First-principles data

SrAuZnAs2 in I-4m2 was studied in MS2, where its density of states within about 0.2 eV of the Fermi energy equals 0.334 states/eV per atom.
BaP2O4H4 in Ccce, no. 68 (under uniaxial strain of -0.5% in the [001] direction) was studied in BLYP+D3(BJ) (remark: doubtful: it relaxed to a cell whose proportions differ from the given one's by over 8%), where its m_h* (harmonic average over directions) equals 1.351 m_0, its strain energy equals 0.064 meV atom⁻¹ and its σ_uniaxial (tensile > 0) equals -0.329 GPa.
Within MACE-MPA-0+D3(BJ) (machine-learned potential), rhombohedral AlLaO3 in R-3c, no. 167 (remark: doubtful: the cell is unstable against strain in DFT) is found to have a modulus of rigidity (Hill average) of 106.4 GPa, an E_Hill of 270.1 GPa, an elastic constant C11 of 341.9 GPa, an elastic constant C12 of 139.3 GPa, an elastic constant C13 of 99.96 GPa and an elastic constant C33 of 394.9 GPa. In the lab, AlLaO3 (R-3c) shows a C11 of 337 GPa (Brillouin scattering and ultrasound), a C12 of 151 GPa (Brillouin scattering and ultrasound), a C13 of 93 GPa (Brillouin scattering and ultrasound) and a C33 of 411 GPa (Brillouin scattering and ultrasound).
Within PET-OMat-S (machine-learned potential), Ga5InP3Sb3 in P3m1, no. 156 is found to have a V/N of 26.3 Å3/atom.
Within r2SCAN, BeHgS2 in R3m, no. 160 (remark: without LO-TO splitting) is found to have a highest phonon wavenumber at q = 0 (without LO–TO splitting) of 589 cm⁻¹.
AlZnV4C2 in P-6m2, no. 187 (under uniaxial strain of +3% in the [1-100] direction) was studied in r²SCAN+D3(BJ), where its density of states within about 0.2 eV of the Fermi energy equals 0.586 states/eV per atom, its strain energy equals 9.683 meV atom⁻¹ and its σ_uniaxial (tensile > 0) equals 8.889 GPa.
Within PET-OMat-S (machine-learned potential), NiAuPd3In in P-6m2 is found to have a modulus of rigidity (Hill average) of 29.54 GPa, an E_Hill of 82.90 GPa, an elastic constant C11 of 215.2 GPa, an elastic constant C12 of 142.0 GPa, an elastic constant C13 of 73.23 GPa and an elastic constant C33 of 276.6 GPa.
Within DD-r²SCANH, wurtzite GaP in P63mc (+1.12% shear strain between [1-100] and [11-20]) is found to have a theoretical lowest direct bandgap of 2.180 eV. When GaP (P63mc) is measured, the band gap is 2.19 eV (nanostructure, film, 10 K, photoluminescence excitation).
PbSnO3 in P4/mbm was studied in vdW-DF3-opt2, where its theoretical bandgap energy equals 1.61 eV. When PbSnO3 (Fd-3m) is measured, the band gap is 2.8 eV (powder, UV-vis diffuse reflectance).
Sn4AuCuZrHf in Pmm2, no. 25 was studied in MACE-MPA-0 (machine-learned potential), where its bulk modulus K equals 105 GPa.
Within r2SCAN, Pb3SnS4 in Cmmm is found to have a length of lattice vector a of 8.397 Å, a cell parameter along the b axis of 11.87 Å, a c lattice constant of 4.199 Å, a mass per unit volume of 6.890 g/cm³, an average distance from each atom to its closest neighbor of 2.952 Å and a minimum first-shell coordination distance d_min of S of 2.936 Å.
Hg3CoTi4 in P4/mmm, no. 123 was studied in r2SCAN (remark: doubtful: two programs disagree under PBEsol), where its length of lattice vector a equals 3.074 Å and its c lattice constant equals 14.71 Å.
Within rVV10, C50H60N4S2 in P-1, no. 2 (P = 2 GPa) (remark: doubtful: the cell isn't fully relaxed) is found to have a theoretical lowest direct bandgap of 0.689 eV.
Within PBEsol, CrMn2GeS6 in R3, no. 146 (under uniaxial strain of +3% in the [0001] direction) is found to have an average lateral strain of -0.872 %.
Within rev-vdW-DF2, HfZrTiSe6 in Cm is found to have a theoretical bandgap energy of 0.00 eV.
Within r2SCAN, Cr2Cu2Ca2TeS5 in Pm, no. 6 is found to have a V/N of 19.4 Å3/atom.
Ni4PtFe2Mn in P4/mmm, no. 123 was studied in PBEsol, where its V/N equals 11.5 Å3/atom.
Within r2SCAN, Hg3SeTe2 in I-4m2, no. 119 (P = 2 GPa) is found to have a V/N of 32.2 Å3/atom.
NaGaCr2O8 in C2/m (+1.2% biaxial strain in the (100) plane) was studied in PET-MAD-S 1.6+D3(BJ) (machine-learned potential), where its V/N equals 13.0 Å3/atom.
Mg6Cr in Fm-3m, no. 225 was studied in MS-PBEl (remark: not the ground state), where its magnetic moment per atom equals 0.53 μB per atom.
Within r2SCAN, Ca6SnSiO2 in P4/mmm (+2.4% biaxial strain in the (110) plane) is found to have a V/N of 22.5 Å3/atom.
Ag2Au5V in I4/mmm, no. 139 was studied in PBEsol, where its lowest q = 0 optical phonon frequency ν_opt (minus sign if imaginary) equals 65.26 cm⁻¹.
Within WC, Zr4C2AsO in R-3m, no. 166 is found to have a density of states within about 0.2 eV of the Fermi energy of 0.384 states/eV per atom.
Y2PdAg in Fm-3m (on the lattice of Sc2PdAg) was studied in r2SCAN, where its average distance from each atom to its closest neighbor equals 2.906 Å and its average Y-site bond length (8 nearest neighbors) equals 2.906 Å.